First-principles data

PBEsol gives monoclinic CrPt2CoO4 in #12 (under biaxial strain of +0.75% in the (001) plane) a mean atomic volume of 10.5 Å^3/atom.
PBEsol gives 4H-SiC in #186 (external pressure of 6 GPa) a unit-cell edge length a of 3.051 angstrom, a length of lattice vector c of 9.988 angstrom, a density ρ of 3.307 g/cc, a ⟨d_NN⟩ of 1.868 angstrom, a shortest Si–neighbor distance in the first coordination shell of 1.867 angstrom and a d_max from Si to its first coordination shell of 1.878 angstrom. In the lab, SiC (4H, P63mc) at ambient pressure shows a = 3.073, c = 10.05 Å and a density of 3.22 g/cm³ (298 K, from lattice parameters).
PET-MAD-S 1.6 (machine-learned potential) gives monoclinic ordered Sn0.875Si0.125 in #8 (under biaxial strain of -0.75% in the (001) plane) a mean atomic volume of 33.1 Å^3/atom.
PET-OMAD-S (machine-learned potential) predicts that wurtzite InSb has a mean atomic volume of 34.6 Å^3/atom. Measurements on InSb (F-43m) find a volume of 33.85 Å³/atom (diffraction).
PBEsol predicts that MgAlCH in P4/mmm (+1.5% uniaxial strain along [110]) has a mean atomic volume of 9.9 Å^3/atom.
PBEsol gives Zr2C in R-3m a density of electronic states g(E) within roughly 0.2 eV on either side of the Fermi level of 0.494 states/eV per atom and a mean carrier speed at the Fermi energy of 3.946 10⁵ m/s.
PBE+D3(BJ) gives hexagonal MoNbSe4 in #187 a mean atomic volume of 20.4 Å^3/atom.
SCAN predicts that monoclinic As5SbSe4Te5 in #8 (remark: doubtful: it includes the strain energy of another functional's geometry) has a formation energy per atom of -0.02 eV/atom.
r2SCANh gives cubic SrPbCrNbO6 in #216 a computed band gap of 2.85 eV.
GFN1-xTB (tight binding) predicts that WNb6 in Fmmm (+1.2% uniaxial strain along [100]) has an energy relative to the unstrained structure of 1.068 meV per atom and a uniaxial stress (tension positive) of 1.248 GPa.
PBE predicts that In2B5AlN8 in P3m1 (+2% biaxial strain in the (0001) plane) has a mean atomic volume of 9.0 Å^3/atom.
PBEsol gives In2GaAlN4 in P-4m2 a formation energy per atom of -0.49 eV/atom.